Calculated properties

[PET-OMat-S (machine-learned potential)] H2CdO2, sheet, both in-plane lattice constants changed by +2%: strain energy = 3.302 meV per atom, mean normal membrane stress (tension positive) = 1.183 N/m
[DFT-LDA] tetragonal NiW (space group P4/mmm), (001)-plane biaxial strain: +0.8% (remark: without LO-TO splitting): maximum zone-center phonon frequency (no LO-TO splitting) = 223 cm⁻¹
[DFT-LDA] orthorhombic In3CuNi2 (space group Cmmm), at the lattice parameters of Ni2AuIn3: electronic DOS in a window of about ±0.2 eV centered on the Fermi energy = 0.487 states/eV per atom
[PBE+D3(BJ)] trigonal ZrSSe (space group P3m1), uniaxial [11-20] strain of -1.2%: lattice parameter a = 3.682 Å, unit-cell parameter c = 5.896 Å, ρ = 4.887 g/cm³, average nearest-neighbor distance ⟨dNN⟩ = 2.592 Å, shortest Zr nearest-neighbour distance = 2.546 Å, longest Zr–neighbour distance in the first coordination sphere = 2.696 Å
[r²SCAN] Heusler MnFe2Al (space group Fm-3m) (remark: not the ground state): magnetic moment = 1.6 μB/atom; vs experimental value: saturation moment per atom = 0.3425 μB (2 K, spontaneous magnetization)
[revPBE] trigonal Sn3Ge2Pb (space group P3m1): volume = 35 Å³ per atom
[r²SCAN] rock-salt ZnO (space group Fm-3m): theoretical bandgap = 1.3 eV; vs experimental value: ZnO (hexagonal, P63mc): band gap = 3.3 eV
[GGA-PBEsol] rhombohedral GaInO3 (space group R32), (0001)-plane biaxial strain: -1%: relative change in the (0001) interplanar spacing = 0.957 %
[GGA-PBEsol] tetragonal Al3YLa2O9 (space group P4/mmm), biaxially strained by +1.5% in the (001) plane, cell otherwise fixed: me* = 0.52 m0
[SevenNet-l3i5 (machine-learned potential)] monoclinic ordered Ge0.2Si0.8 (space group C2/m), [010] axis strained by +3%, remaining dimensions unchanged: strain energy = 8.642 meV per atom, σ (uniaxial, tension positive) = 4.276 GPa
[GGA-PBEsol] trigonal GeSnC (space group P3m1): volume = 18 Å³ per atom
[GGA-PBEsol] Co2AgPd (space group P2/m), -0.5% uniaxial strain along [001]: longest Ag–neighbour distance in the first coordination sphere = 2.662 Å, average lateral strain = 0.176 %